Computed values

HSE06+D3 gives Zr₃O₃N₂ [Cmcm, no. 63] a theoretical energy band gap of 4.5 eV. Experiment gives Sr2GaSbO6 (I4/m) a band gap of 3.52 eV (powder, 295 K, diffuse reflectance). r²SCANh gives tetragonal double perovskite Sr₂GaSbO₆ a theoretical energy band gap of 3.2 eV. GW (G0W0@r²SCAN) gives Zn₂GeS₄ [I4̄, no. 82] (start: r²SCAN) a theoretical energy band gap of 3.6 eV. HSE gives AgZn2InPo4 [I-42m] a theoretical energy band gap of 0.1 eV. r²SCAN gives Cs₃Bi₇Se₁₂ [Cm, no. 8] a theoretical energy band gap of 1.0 eV. an optimally tuned hybrid with spin-orbit coupling predicts that AgHg₂AlS₄ [I4̄2m, no. 121] has a theoretical energy band gap of 1.9 eV. HSE predicts that Ca2Zn3S5 [I-4m2] has a theoretical energy band gap of 3.2 eV. HSE predicts that BaP3 [C2/m] has a theoretical energy band gap of 0.5 eV. HSE gives andalusite-type Al₂GeO₅ a theoretical energy band gap of 5.7 eV. DD-r²SCANH with spin-orbit coupling predicts that Cd₄TeSe₃ [P4̄3m, no. 215] has a theoretical energy band gap of 1.6 eV. r²SCAN predicts that Cu₆MoO₈ [Pm3̄, no. 200] has a theoretical energy band gap of 0.4 eV. When In2O3 (Ia-3) is measured, the band gap is 2.8 eV (indirect). HSE predicts that bixbyite In₂O₃ [Ia3̄, no. 206] has a theoretical energy band gap of 2.6 eV. In the lab, Ag0.5In0.5ZnS2 (alloy) shows an optical gap of 1.95 eV (solid solution of ZnS and AgInS2). HSE predicts that AgZn₂InS₄ [I4̄, no. 82] has a theoretical energy band gap of 2.1 eV. r²SCAN+U predicts that SrNi2V2O8 [I41cd] has a theoretical energy band gap of 3.2 eV. Experiment gives YbMnO3 (P63cm) an optical gap of 1.35 eV (powder, absorption edge). r²SCAN+U predicts that YbMnO₃ [Pnma, no. 62] has a theoretical energy band gap of 0.0 eV. HSE gives Bi₃InS₆ [P2₁/m, no. 11] a theoretical energy band gap of 1.8 eV.